Computed values

1. rhombohedral GeMg$_{2}$O$_{6}$Ti (R3): hybrid DFT (HSE06) theoretical lowest direct bandgap 4.872 eV
2. m-hafnium oxide, +1% biaxial (010) strain at constant perpendicular cell length: HSE06@PBE theoretical lowest direct bandgap 5.937 eV [lab value: unstrained HfO2 (monoclinic, P21/c): smallest direct gap = 5.61 eV (powder, 300 K, diffuse reflectance)]
3. rhombohedral KO$_{3}$RbSn$_{2}$ (R$\bar{3}$m), ε$_{biax}$ = +0.5% in the (0001) plane: HSE06@PBE theoretical lowest direct bandgap 1.649 eV
4. rhombohedral tungsten disulfide: r²SCANh theoretical lowest direct bandgap 2.516 eV [lab value: smallest direct gap = 2.06 eV (3R, 77 K, A exciton transition energy, exciton binding not added)]